Calculated properties

1. MgS in P63mc: HSE06@PBE theoretical lowest direct band-gap energy E_dir 4.493 eV
2. sillimanite (Al₂SiO₅) in Pnma, +3% equibiaxial strain in (100): PBEsol cell volume per atom 11 Å3/atom [experiment: unstrained Al2SiO5 (Pnma): volume = 10.37 Å³/atom (diffraction)]